| crystal | space group | system | functional | remark | result | observed |
|---|---|---|---|---|---|---|
| Y6Se3S2 | R-3m | - | r2SCAN meta-GGA | - | formation energy -1.92 eV/atom | - |
| SnI4 | P21/c | - | r2SCAN+rVV10 | - | volume 45.0 Å³/atom | SnI4 (Pa-3): volume 46.07 Å³/atom (diffraction) |
| Er2FeIr3 | P63/mmc | - | r2SCAN meta-GGA | - | volume 17.2 Å³/atom | - |
| NaPb2IO6 (10-1) surface | P21/c | - | band alignment in G0W0 (on r2SCAN's bands) | - | ionisation energy by G0W0 7.09 eV; electron affinity by G0W0 2.19 eV | - |
| Ru4ZnP2 | Pnma | - | r2SCAN meta-GGA | - | density 9.47 g/cm³; energy above competing phases -10 meV/atom; cohesive energy 5.23 eV/atom; states at Fermi level 0.17 per eV per atom | - |
| Mn2FeSbO6 | P21/c | - | r2SCAN+U | - | shear modulus 86 GPa; Young's modulus 223 GPa | - |
| Rb2ErCl5 (001) surface | Pnma | - | r2SCAN+rVV10 | 4f levels left out | ionization potential 6.74 eV | - |
| ZrAuIn (100) surface | F-43m | - | r2SCAN meta-GGA | - | surface energy 1.74 J/m2 | - |
| DyNiSn | Pnma | - | r2SCAN meta-GGA | - | bulk modulus 98 GPa | - |
| B2 PdIn (110) surface | - | - | r2SCAN meta-GGA | - | work function 4.55 eV | - |
| Cu2CdSiTe4 | Pmn21 | - | r2SCAN+rVV10 | - | flatness of the equilibrium shape 1.4; share of the equilibrium shape on its main form of face 45 %; mean surface energy of the equilibrium shape 0.412 J/m² | - |
| CaAlSiO4F | C2/c | - | DD-r2SCANH | - | theoretical band gap 9.48 eV | - |
| InTe7S16 | R-3m | - | HSE06+D3 | - | magnetic moment 0.00 μB/atom | - |
| Co5Pt7 | Cm | - | r2SCAN meta-GGA | - | magnetic moment 1.05 μB/atom | - |
| Mo6Fe3NiN2 (10-1) surface | P21 | - | r2SCAN meta-GGA | - | surface energy 2.70 J/m2 | - |
| CaMg4Zn | Pmma | - | r2SCAN meta-GGA | - | magnetic moment 0.00 μB/atom | - |
| DyCuIn | P-62m | - | r2SCAN meta-GGA | 4f moments left out | magnetic moment 0.00 μB/atom | - |
| lautite (CuAsS) | Pnma | (100) surface | r2SCAN meta-GGA | - | adsorption energy of H by r2SCAN -0.02 eV | - |
| scheelite-type BaWO4 | I41/a | - | r2SCAN+rVV10 | - | electrons' distance to the next band at their edge 0.00 eV; holes' least distance to the next band, among the states near their edge 0.00 eV; hole mass in the lightest direction 3.39 mₑ; hole mass in the heaviest direction 9.06 mₑ; distance from the holes' edge to the other spin's 0.00 eV; holes' distance to the next band at their edge 0.00 eV | - |
| Pt7Cu | Fm-3m | - | r2SCAN meta-GGA | - | shear modulus 79 GPa; Young's modulus 215 GPa | - |
| Mg5Zn6 (10-11) surface | P3m1 | - | r2SCAN meta-GGA | - | surface energy 0.88 J/m2 | - |
| murdochite-type Ni6MnO8 (311) surface | - | - | the study of adsorption in HSE06+D4 (starting from r2SCAN's structures) | - | adsorption energy of OH by HSE06+D4 -0.443 eV | - |
| Cu6Ge | R-3m | (10-14) surface | r2SCAN meta-GGA | - | work function 4.44 eV | - |
| Pd7Ga3 | C2/m | neutral Pd vacancy | r2SCAN meta-GGA | - | change of the net moment by a vacancy 0.00 μB | - |